Calculated properties

Formula  Space group  System  Functional  Remark  Result  experiment
rhombohedral MgScGaO4  R3m, No. 160  -  GGA-PBEsol  without LO-TO splitting  top optical phonon 662 cm⁻¹  -
tetragonal ordered Mg0.75Zn0.25O  P4/mmm, No. 123  -  r²SCAN  -  calculated band gap 3.33 eV  -
ZrVS2Se2  Pm  -  DFT-LDA  -  density of states within about 0.2 eV of the Fermi level 0.616 states/eV per atom; spin polarisation near the Fermi level 43.74 %; largest spin moment on one atom 0.752 μB  -
rock-salt InN  Fm-3m, No. 225  in the unit cell of HfN  DFT-LDA  without LO-TO splitting  top optical phonon 390 cm⁻¹  InN (F-43m): highest zone-centre phonon 457 cm⁻¹ (film, Raman scattering)
orthorhombic Cu3Mn  Pmmm, No. 47  under biaxial strain of +3% in the (001) plane, other dimensions fixed  PET-OMat-S (machine-learned potential)  doubtful: it relaxed to a cell whose proportions differ from the given one's by over 8%  energy relative to the unstrained cell 16.39 meV/atom; mean in-plane stress, positive in tension 6.662 GPa  -
tetragonal Fe2Co3Cu3  P4mm, No. 99  biaxial ε_∥ = +2.4%, (001) plane  SevenNet-0 (machine-learned potential)  -  volume 11.5 Å³ per atom  -
TiBr2  -  sheet, ε = +2.4% along the shortest lattice translation, zero transverse strain  r2SCAN+rVV10  doubtful: the gap is so narrow that the bands may be inverted  hole mass (harmonic mean over directions) 2.308 m_e  -
hexagonal ScIn2AlO6  P-6m2, No. 187  -  r2SCAN+rVV10  without LO-TO splitting  top optical phonon 765 cm⁻¹  -
trigonal CoPdNi  P3m1, No. 156  -  DFT-LDA  -  net moment 0.91 μB per atom  -
Ni4InGe  P-6m2  -  PW91  -  density of states within about 0.2 eV of the Fermi level 0.622 states/eV per atom  -
GeSnO4  Cmmm  -  GGA-PBEsol  doubtful  static permittivity 13.6  -
rhombohedral ordered CdS0.8Se0.2  R3m, No. 160  -  GGA-PBE  -  density 4.752 g/cm³; mean distance to the nearest neighbour 2.581 Å; lattice constant a 4.236 Å; lattice constant c 51.89 Å; mean distance from the Cd site to its 4 nearest neighbours 2.595 Å  -
AlNbO4  P-4m2  at 5 GPa  GGA-PBEsol  -  lattice constant a 3.359 Å; lattice constant c 5.060 Å; density 5.349 g/cm³; mean distance to the nearest neighbour 1.895 Å; shortest distance from Nb to its first shell of neighbours 1.896 Å; longest distance from Nb to its first shell of neighbours 1.896 Å  -
tetragonal ordered Sc0.25In0.25Al0.5N  P4/mmm, No. 123  -  HSEsol  -  calculated smallest direct gap 2.135 eV  -
tetragonal ordered In0.5Al0.5P  P-4m2, No. 115  -  GGA-PBEsol  -  lattice constant a 4.008 Å; lattice constant c 5.664 Å; density 3.719 g/cm³; mean distance to the nearest neighbour 2.420 Å  -
SnSi7  P-43m  -  DFT-LDA  -  lowest optical phonon at the zone centre (negative if imaginary) 91.54 cm⁻¹  -
hexagonal MnTe  P63/mmc, No. 194  biaxial ε_∥ = +3.6%, (0001) plane  MACE-MPA-0 (machine-learned potential)  -  energy relative to the unstrained cell 13.15 meV/atom; mean in-plane stress, positive in tension 2.389 GPa  -
CuAu-ordered In0.5Ga0.5Sb  -  -  GGA-PBE  -  density 5.353 g/cm³; mean distance to the nearest neighbour 2.754 Å; lattice constant a 4.540 Å; lattice constant c 6.444 Å; mean distance from the Sb site to its 4 nearest neighbours 2.785 Å  -
orthorhombic HfGeSi  Fdd2, No. 43  -  optB88-vdW  -  calculated band gap 0.00 eV  -
trigonal Pr2O3  P-3m1, No. 164  -  LAK  -  volume 15.8 Å³ per atom  Pr2O3 (P321): volume 15.40 Å³/atom (diffraction)
BiSbTe3  -  sheet  PBEsol+D3  doubtful  ionization potential 5.15 eV  -
cubic Cs4ZnCl6  Im-3m, No. 229  -  WC  -  hole mass (harmonic mean over directions) 2.750 m_e  -
InGa2AlAs4  Pm  +2.4% uniaxial strain along [010]  GGA-PBEsol  -  longest distance from As to its first shell of neighbours 2.622 Å; mean transverse strain -0.609 %  -
rhombohedral Sr5Al9  R-3m, No. 166  -  vdW-DF2  -  density of states within about 0.4 eV of the Fermi level 0.450 states/eV per atom  -
trigonal WZrS3Se  P3m1, No. 156  -  r2SCAN+D3(BJ)  -  density 6.025 g/cm³; mean distance to the nearest neighbour 2.509 Å; lattice constant a 3.392 Å; lattice constant c 12.45 Å; mean distance from the Zr site to its 6 nearest neighbours 2.535 Å  -
trigonal La2YLuO6  P3m1, No. 156  -  SevenNet-l3i5 (machine-learned potential)  -  bulk modulus 126 GPa  -
trigonal MgB2F8  P-3m1, No. 164  -  PBE+D3(BJ)  doubtful  hole mass (harmonic mean over directions) 7.180 m_e  -
trigonal Rh2CuAl2  P3m1, No. 156  -  GGA-PBEsol  -  density 7.279 g/cm³; mean distance to the nearest neighbour 2.463 Å; lattice constant a 4.098 Å; lattice constant c 5.072 Å; mean distance from the Rh site to its 11 nearest neighbours 2.620 Å  -
cubic ZnTe  -  -  GGA-PBE  -  shear modulus (Hill average) 22.43 GPa; Young's modulus (Hill average) 57.47 GPa; elastic constant C11 63.54 GPa; elastic constant C12 33.81 GPa; elastic constant C44 29.56 GPa  shear modulus 23.4 GPa, Young's modulus 61.1 GPa, C11 71.5 GPa (cubic, single crystal, 298 K), C12 40.7 GPa (300 K), C44 31.2 GPa (300 K)
LaIn3  Pm-3m  -  GGA-PBEsol  -  density of states within about 0.2 eV of the Fermi level 0.525 states/eV per atom; shear modulus (Hill average) 33.03 GPa; Young's modulus (Hill average) 83.47 GPa; elastic constant C11 97.82 GPa; elastic constant C12 39.39 GPa; elastic constant C44 35.85 GPa  -
tetragonal PbTiO3  P4mm  -2.4% biaxial strain in the (001) plane  GGA-PBEsol  -  energy relative to the unstrained cell 3.739 meV/atom; mean in-plane stress, positive in tension -2.222 GPa  -
orthorhombic Ba3HfTi2O9  Cmmm, No. 65  -  GGA-PBEsol  -  calculated band gap 2.14 eV  -